Computed values

Formula, Space group, Theory, Remark, net spin moment [μB/atom], measured
Cr₂BiO₅, "P2₁2₁2₁, orthorhombic", r²SCAN, the magnetic order is undecided, 0.0, -
RuTi₂O₆, "I4₁/amd, tetragonal", r²SCAN, -, 0.0, -
potassium copper trichloride, "Pnma, orthorhombic", r2SCAN+U, -, 0.0, -
Ni₂HgMgO₄, "P3̄m1, trigonal", r2SCAN+U, -, 0.0, -
La2NiMnO6, Cc, r2SCAN+U, -, 0.0, "La2NiMnO6 (P21/c): saturation moment per atom = 0.439 μB (polycrystal, 5 K, magnetization up to 5 T)"
InAlO3, P21/c, r2SCAN+rVV10, -, 0.0, -
ReTi₂O₆, "P2₁/c, monoclinic", r2SCAN+U, -, 0.0, -
WInO₃, "I4mm, tetragonal", r²SCAN, -, 0.0, -
Ba3Re2O7, Cmcm, HSE, -, 0.0, -
V₂NiO₅, "Amm2, orthorhombic", r2SCAN+U, -, 0.0, -
Fe(OH)₃·H₂O, "R3, rhombohedral", r2SCAN+U+rVV10, the magnetic order is undecided, 0.2, -
Cd4NiO5, C2/m, r2SCAN+U, -, 0.0, -